At the LDA level, a CGe₂Si₂Sn(010) slab (Imm2, orthorhombic) (5.8 Å thick film) shows a workfunction of 4.94 eV.
At the MACE-MPA-0+D3(BJ) (machine-learned potential) level, BiKNaNbO₆ (F-43m, cubic) shows a shear modulus (VRH average) of 76.78 GPa, a polycrystalline Young's modulus (Hill) of 194.3 GPa, a Γ-point frequency of the computational cell's topmost phonon branch of 808.1 cm-1, a VRH Poisson's ratio of 0.265, a longitudinal sound speed in the polycrystalline material of 6.607 km/s and a S-wave velocity of the polycrystalline material of 3.734 km/s.
At the GGA-PBEsol level, a rock-salt CTi(001) slab (6.4 Å thick film) shows a workfunction of 4.56 eV. Experiment gives the (001) surface of CTi (Fm-3m) a work function of 3.8 eV ((001) face, experiment quoted from Oshima et al.).
At the LDA level, the (001) surface of θ-Al2O3 (C2/m) (10.9 Å film) shows an ionization energy of 6.90 eV.
According to GGA-PBEsol, Al₅As₃GaP₃ (P3m1, trigonal) has a bulk elastic modulus of 79 GPa.
At the r²SCAN+D3(BJ) level, an atomically thin sheet of In₂SeTe (R3m, rhombohedral) (2L) shows an average nearest-neighbor distance ⟨dNN⟩ of 2.742 Å, a separation of the outermost nuclei along the surface normal of 14.10 Å and a mean layer spacing of 8.667 Å.
According to LDA, Y5In3O12 (P1) (remark: doubtful: it includes the strain energy of another functional's geometry) has an enthalpy of formation of -3.17 eV/atom.
At the MACE-MPA-0 (machine-learned potential) level, Co₅Gd (P6/mmm, hexagonal) (remark: not the ground state) shows a mean atomic volume of 13.9 Å³/atom. Measurements on it find a volume of 14.12 Å³/atom (diffraction).